Q: What does r²SCAN give for Nb₂₀Ge₁₄C (P31m)?
A: The volume is 16.3 Å³ per atom.

Q: What does HSE give for Ta₈SnZn₁₅N₂₄ (P1)?
A: The volume is 12.9 Å³ per atom.

Q: What does r2SCAN+U give for Ni₄MgO₈ (R3̄m)?
A: The volume is 10.3 Å³ per atom.

Q: What does r²SCAN give for IrNaO₃ (Cmcm)?
A: The volume is 11.2 Å³ per atom.

Task: estimate the r2SCAN+rVV10 result for Ga15OsSe40 (P1).
Answer: volume 25.5 Å³ per atom

Task: estimate the r²SCAN result for Y₆Te₅S (C2/m).
Answer: volume 28.1 Å³ per atom

Task: estimate the r2SCAN+rVV10 result for Hg₂MgSe₂S (Cmc2₁).
Answer: volume 26.7 Å³ per atom

Q: What does r2SCAN+rVV10 give for Al₂CdBr₈ (Pc)?
A: The volume is 31.0 Å³ per atom.

Q: What does r2SCAN+rVV10 give for In₃PtK (Pnma)?
A: The volume is 25.1 Å³ per atom.

Q: What does r²SCAN give for pyrochlore Sn₂Sm₂O₇?
A: The volume is 13.3 Å³ per atom.

Task: estimate the HSE result for γ-Si₃N₄.
Answer: volume 8.2 Å³ per atom
Experiment gives Si3N4 (P63/m) a volume of 10.42 Å³/atom (diffraction).

Task: estimate the r²SCAN result for Al₃Fe₂ (I4/mmm).
Answer: volume 12.4 Å³ per atom

Q: What does r²SCAN give for MgBaPF (P4/nmm)?
A: The volume is 22.2 Å³ per atom.

Q: What does HSEsol give for Cd8Al8Sb7AsTe8 (P1)?
A: The volume is 30.6 Å³ per atom.

Q: What does r²SCAN give for MgCa₃O₄ (Cmmm)?
A: The volume is 12.7 Å³ per atom.

Q: What does HSE give for beta-GaLiO₂?
A: The volume is 10.8 Å³ per atom.
Measurements on it find a volume of 10.75 Å³/atom (diffraction).

Q: What does r²SCAN give for InNi₄Tm (F4̄3m)?
A: The volume is 13.9 Å³ per atom.
Experiment gives it a volume of 14.25 Å³/atom (diffraction).

Task: estimate the r2SCAN+U+rVV10 result for sarcopside-type Ni₃P₂O₈.
Answer: volume 10.5 Å³ per atom
When Ni3P2O8 (P21/c) is measured, the volume is 10.65 Å³/atom (diffraction).

Q: What does r²SCAN give for Ag₂S (P2₁2₁2₁)?
A: The volume is 18.3 Å³ per atom.
In experiments on Ag2S (P21/c), the volume is 18.95 Å³/atom (diffraction).

Q: What does HSEsol give for V₂CaO₆ (C2/m)?
A: The volume is 14.4 Å³ per atom.

Task: estimate the HSEsol result for LN-type TiZnO₃.
Answer: volume 10.0 Å³ per atom

Q: What does r²SCAN give for GaCoMn (P3m1)?
A: The volume is 12.3 Å³ per atom.

Q: What does HSE give for LaOBr (P4/nmm)?
A: The volume is 23.6 Å³ per atom.
When it is measured, the volume is 21.07 Å³/atom (diffraction).

Q: What does HSE give for ZrPdF₆ (Fm3̄m)?
A: The volume is 18.2 Å³ per atom.